First-principles data

| compound | space group | theory | remark | mean atomic volume [Å^3/atom] | experiment |
|---|---|---|---|---|---|
| ScAsO$_{3}$ | R3m | HSE06 | - | 14.6 | - |
| RuO$_{2}$ | P4$_{2}$/mnm | LDA | - | 10.1 | volume 10.46 Å³/atom (diffraction) |
| SrNiSi$_{2}$ | R3m | PBEsol | - | 18.9 | - |
| Mg$_{2}$Ga | P6$_{3}$/mmc | MS2 | - | 20.3 | Mg2Ga (P-62c): volume 20.15 Å³/atom (diffraction) |
| NiRu$_{3}$Co$_{4}$Si$_{3}$Ge | Pm | HSE06 | - | 11.4 | - |
| Ti$_{2}$WCr$_{3}$ | P4/mmm | BEEF-vdW | doubtful | 14.0 | - |
| MgIrRhAl | F-43m | r²SCAN | - | 13.9 | - |
| ordered GaP$_{0.5}$Sb$_{0.5}$ | C2/m | r²SCAN | - | 20.1 | - |
| LaYPdCu | F-43m | r²SCAN | - | 22.9 | - |
| Cs2CeI6 | P-3m1 | SevenNet-l3i5 (machine-learned potential) | - | 54.5 | - |
| MgZn4Se4Te | C2 | HSE06 | - | 24.9 | - |
| Fe10CoPd | C2/m | HSE06 | - | 12.6 | - |
| Hf$_{2}$PtPb | P4/mmm | PET-OMat-S (machine-learned potential) | - | 20.3 | - |
| ordered In$_{0.5}$Ga$_{0.5}$Bi | I-42d | PBEsol | - | 34.7 | - |
| CdZnSnPbAs$_{4}$ | I-4 | PET-MAD-S 1.6 (machine-learned potential) | - | 27.5 | - |
| V$_{7}$Ir | Im-3m | HISS | - | 12.9 | - |